formula & space group & case & theory & volume [Å³/atom] & experiment \\
\hline
Ta$_{6}$AlGaP (tantalum aluminum gallium phosphide) & P-6 & - & HSEsol & 16.3 & - \\
BaSb$_{3}$ (barium antimonide) & P2$_{1}$/c & ε$_{biax}$ = -3.6% in the (001) plane & PET-MAD-S 1.6 (machine-learned potential) & 35.8 & - \\
Ru-In-Sn compound Ru$_{6}$In$_{5}$Sn & Cmmm & ε$_{biax}$ = +1% in the (001) plane & MACE-MPA-0 (machine-learned potential) & 17.1 & - \\
Ba$_{2}$SiSSe$_{3}$ & P2$_{1}$/m & - & DFT-PBEsol & 28.6 & - \\
CsKMoOF5 & Imm2 & +1% biaxial strain in the (010) plane & DFT-PBEsol & 19.6 & - \\
Zr$_{3}$O (zirconium oxide) & R-3c & ε$_{biax}$ = +1% in the (11-20) plane & SevenNet-0 (machine-learned potential) & 18.4 & unstrained Zr3O (R-3c): volume = 17.83 Å³/atom (diffraction) \\
Ba-Pt-Cu compound BaPt$_{3}$Cu$_{2}$ & P6/mmm & +1.2% [0001] uniaxial strain & DFT-PBEsol & 17.7 & - \\
ZnMoN$_{2}$ (zinc molybdenum nitride) & P6$_{3}$/mmc & - & SevenNet-0 (machine-learned potential) & 9.7 & - \\